{"compound": "manganese iron germanide (Mn₂FeGe)", "space_group": "F-43m", "method": "DFT-r2SCAN", "average DOS within approximately ±0.2 eV of the Fermi level [states/eV per atom]": 0.592, "mean Fermi speed [10⁵ m/s]": 3.567, "electron spin polarization in an energy window around EF [%]": 6.56, "largest atomic spin magnetic moment [μB]": 3.405}
{"compound": "Ga₄NAs₃", "space_group": "Amm2", "system": "in the Al₄NAs₃ lattice", "method": "DFT-HSE06", "average DOS within approximately ±0.2 eV of the Fermi level [states/eV per atom]": 0.059}
{"compound": "Zr₅Ru intermetallic", "space_group": "Cmmm", "system": "in the Nb₅Ru lattice", "method": "r²SCAN+SOC", "average DOS within approximately ±0.2 eV of the Fermi level [states/eV per atom]": 0.920}
{"compound": "hafnium germanide (Hf₂Ge)", "space_group": "I4/mcm", "system": "+3% shear deformation between [001] and [110]", "method": "DFT-r2SCAN", "average DOS within approximately ±0.2 eV of the Fermi level [states/eV per atom]": 0.327, "energy relative to the unstrained structure [meV atom⁻¹]": 6.410, "shear component of the stress tensor [GPa]": 3.576}
{"compound": "Au", "space_group": "R-3m", "expt.": "Au (Fm-3m): shear modulus 27.6 GPa, longitudinal speed of sound 3.24 km/s (approximate); Au (fcc, Fm-3m): Young's modulus 78 GPa; Au (phase not stated): Poisson's ratio 0.42 (form not known)", "method": "DFT-PBEsol", "average DOS within approximately ±0.2 eV of the Fermi level [states/eV per atom]": 0.291, "mean Fermi speed [10⁵ m/s]": 12.69, "Hill-averaged shear modulus GH [GPa]": 27.78, "Hill Young's modulus EH [GPa]": 79.13, "νH": 0.424, "speed of sound (longitudinal, polycrystalline) [km s⁻¹]": 3.314}
{"compound": "ordered Ba₂CuSb₁.₅P₀.₅", "space_group": "Cm", "method": "AM05", "average DOS within approximately ±0.2 eV of the Fermi level [states/eV per atom]": 0.515}
{"compound": "GaTa₂C MAX phase", "space_group": "P6₃/mmc", "system": "(0001) plane strained biaxially by -2.4%", "method": "DFT-PBEsol", "average DOS within approximately ±0.2 eV of the Fermi level [states/eV per atom]": 0.354, "energy relative to the unstrained structure [meV atom⁻¹]": 16.76, "mean biaxial stress (tension positive) [GPa]": -8.468}
{"compound": "L12 Ni₃Mn", "space_group": "Pm-3m", "system": "uniaxial strain ∥ [001]: +2%, transverse dimensions constant", "expt.": "unstrained Ni3Mn (Pm-3m): ordered moment 3.2 μB (for Mn, ordered alloy)", "method": "DFT-PBEsol", "average DOS within approximately ±0.2 eV of the Fermi level [states/eV per atom]": 1.118, "mean Fermi speed [10⁵ m/s]": 2.424, "electron spin polarization in an energy window around EF [%]": 11.81, "largest atomic spin magnetic moment [μB]": 3.109, "energy relative to the unstrained structure [meV atom⁻¹]": 3.687, "uniaxial stress (tension positive) [GPa]": 5.502}
{"compound": "AgZnGaAl₂ intermetallic", "space_group": "I4mm", "method": "DFT-PBEsol", "average DOS within approximately ±0.2 eV of the Fermi level [states/eV per atom]": 0.261, "Drude plasma energy ħω_p averaged over directions [eV]": 6.422, "ab-plane unscreened plasma frequency [eV]": 7.361, "Drude plasma energy ħω_p along the c axis [eV]": 3.918, "directionally averaged resistivity–mean free path product [10⁻¹⁶ Ω m²]": 13.02, "ρλ perpendicular to the c-axis [10⁻¹⁶ Ω m²]": 9.992}
{"compound": "calcium scandium sulfide (Ca₂ScS₃)", "space_group": "P-3m1", "method": "WC", "average DOS within approximately ±0.2 eV of the Fermi level [states/eV per atom]": 0.282}
{"compound": "Ba2C", "space_group": "P4/nmm", "method": "DFT-HSE06", "average DOS within approximately ±0.2 eV of the Fermi level [states/eV per atom]": 0.876}
{"compound": "orthorhombic Cu₂GeSe₃", "system": "+1% biaxial strain parallel to (010), zero out-of-plane strain", "method": "r²SCAN+SOC", "average DOS within approximately ±0.2 eV of the Fermi level [states/eV per atom]": 0.141}